r2SCAN+rVV10 run on La₂Ge₂Bi (Cmmm, orthorhombic) finished: Ge quadrupolar coupling constant C_Q (absolute value) = 58.9 MHz, highest pure quadrupole resonance frequency of germanium = 9.75 MHz, EFG tensor eigenvalue V_zz for Bi = 96.4 ×10²¹ V/m², Bi quadrupolar asymmetry parameter η_Q = 0.02, Bi quadrupolar coupling constant C_Q (absolute value) = 983 MHz, highest pure quadrupole resonance frequency of bismuth = 164 MHz
DFT (r2SCAN) run on BaTaAsO₆ (P312, trigonal) finished: Ta quadrupolar coupling constant C_Q (absolute value) = 1139 MHz, highest pure quadrupole resonance frequency of tantalum = 244 MHz, EFG tensor eigenvalue V_zz for As = -1.22 ×10²¹ V/m², As quadrupolar asymmetry parameter η_Q = 0.00, As quadrupolar coupling constant C_Q (absolute value) = 9.19 MHz, highest pure quadrupole resonance frequency of arsenic = 4.59 MHz
DFT (r2SCAN) run on ScGaGe (Cmcm, orthorhombic) finished: Ga quadrupolar coupling constant C_Q (absolute value) = 5.44 MHz, highest pure quadrupole resonance frequency of gallium = 2.83 MHz, EFG tensor eigenvalue V_zz for Ge = 12.6 ×10²¹ V/m², Ge quadrupolar asymmetry parameter η_Q = 0.86, Ge quadrupolar coupling constant C_Q (absolute value) = 59.9 MHz, highest pure quadrupole resonance frequency of germanium = 9.36 MHz
DFT (r2SCAN) run on CaIr₂B₂ (Fddd, orthorhombic) finished: B quadrupolar coupling constant C_Q (absolute value) = 1.33 MHz, highest pure quadrupole resonance frequency of boron = 0.760 MHz
DFT (r2SCAN) run on TaNbC (C2/m, monoclinic) finished: Nb quadrupolar coupling constant C_Q (absolute value) = 24.0 MHz, highest pure quadrupole resonance frequency of niobium = 3.99 MHz, EFG tensor eigenvalue V_zz for C = 0.00 ×10²¹ V/m²
r2SCAN+U run on Ba₂VO(PO₄)₂ (C2/c, monoclinic) finished: V quadrupolar coupling constant C_Q (absolute value) = 9.33 MHz, highest pure quadrupole resonance frequency of vanadium = 1.98 MHz, EFG tensor eigenvalue V_zz for P = -2.11 ×10²¹ V/m², P quadrupolar asymmetry parameter η_Q = 0.89
DFT (r2SCAN) run on barite (BaSO₄) finished: S quadrupolar coupling constant C_Q (absolute value) = 1.40 MHz, highest pure quadrupole resonance frequency of sulfur = 0.766 MHz [measured: quadrupole coupling = 1.76 MHz (for S, for ³³S, by solid-state NMR)]
DFT (r2SCAN) run on K₂Cu₂GeS₄ (P2/c, monoclinic) finished: Ge quadrupolar coupling constant C_Q (absolute value) = 5.26 MHz, highest pure quadrupole resonance frequency of germanium = 0.810 MHz